DFT results

Experimentally, Cu3SbSe3 (Pnma) has a band gap of 0.95 eV (powder, 295 K, optical absorption edge). When Cu3SbSe3 in Pnma is calculated with HSE06, the calculated band gap is 1.5 eV.
When α-KLuW$_{2}$O$_{8}$ is calculated with r²SCAN+rVV10, the binding energy per atom relative to free atoms is 6.56 eV/atom.
When Pr$_{2}$Te$_{4}$O$_{11}$ in C2/c is calculated with PBEsol, the ΔH$_{f}$ is -1.9 eV/atom.
When K$_{3}$CdB$_{5}$O$_{10}$ in P2$_{1}$/c (using the r²SCAN-relaxed structure) is calculated with G0W0@HSE06, the calculated band gap is 7.6 eV.
In the lab, CaWO4 (I41/a) shows a refractive index of 1.92 (tetragonal, anisotropic) and a size of the birefringence of 0.017 (scheelite, single crystal, natural gem mineral). We ran revPBE+D3 on scheelite CaWO$_{4}$ (remark: of the electrons alone, at long wavelengths) and found that its refractive index n is 1.94 and its optical anisotropy Δn is 0.0151.
We ran PBE on TlAsSe2 in P21/c and found that its ΔH$_{f}$ is -0.2 eV/atom.
When rhombohedral perovskite PrAlO$_{3}$ is calculated with LAK, the polycrystalline shear modulus G is 133 GPa, the isotropic modulus of elasticity E is 326 GPa, the Poisson's ratio (polycrystalline average) is 0.230, the elastic constant C$_{11}$ is 386 GPa, the elastic constant C$_{12}$ is 123 GPa and the elastic constant C$_{13}$ is 91.4 GPa.
When alpha-Co$_{2}$Si is calculated with PBE+D3, the local spin moment on Co is 0.33 μ_B.
We ran PBE on Dy$_{3}$Ga$_{5}$O$_{12}$ in Ia$\bar{3}$d (remark: of the electrons alone, at long wavelengths) and found that its refractive index n is 2.05 and its optical anisotropy Δn is 0.000.
When SrTe (Fm-3m) is measured, the smallest direct gap is 3.6 eV (optical spectroscopy). When rock-salt SrTe in Fm-3m (on the r2SCAN+rVV10 structure) is calculated with DD-RSH-CAM with spin-orbit coupling, the calculated min. direct gap is 3.48 eV.
Experimentally, TiCr2 (P63/mmc) has a = 4.932, c = 7.961 Å (MgZn2 type (C14), high-temperature form). When C14 TiCr$_{2}$ in P6$_{3}$/mmc is calculated with optB86b-vdW, the a is 4.845 Å and the lattice constant c is 7.770 Å.
As measured, FeCr2S4 (Fd-3m) has a = 9.966 Å (daubreeite, spinel type, 298 K, X-ray diffraction). We ran BEEF-vdW on spinel FeCr$_{2}$S$_{4}$ and found that its a is 10.001 Å.
We ran revPBE on scheelite-type BaWO$_{4}$ and found that its optical permittivity ε$_{opt}$ is 3.25.
We ran PBE on BaFeF$_{4}$ in Cmc2$_{1}$ and found that its static dielectric constant ε$_{0}$ is 14.
We ran PBE+D3 on orthorhombic LiCuVO$_{4}$ (remark: of the electrons alone, at long wavelengths) and found that its refractive index n is 2.65 and its optical anisotropy Δn is 0.663.
When dwornikite (NiSO$_{4}$·H$_{2}$O) is calculated with HSEsol, the polycrystalline shear modulus G is 37.9 GPa, the isotropic modulus of elasticity E is 96.6 GPa, the Poisson's ratio (polycrystalline average) is 0.274, the elastic constant C$_{11}$ is 180 GPa, the elastic constant C$_{12}$ is 75.1 GPa and the elastic constant C$_{13}$ is 41.9 GPa.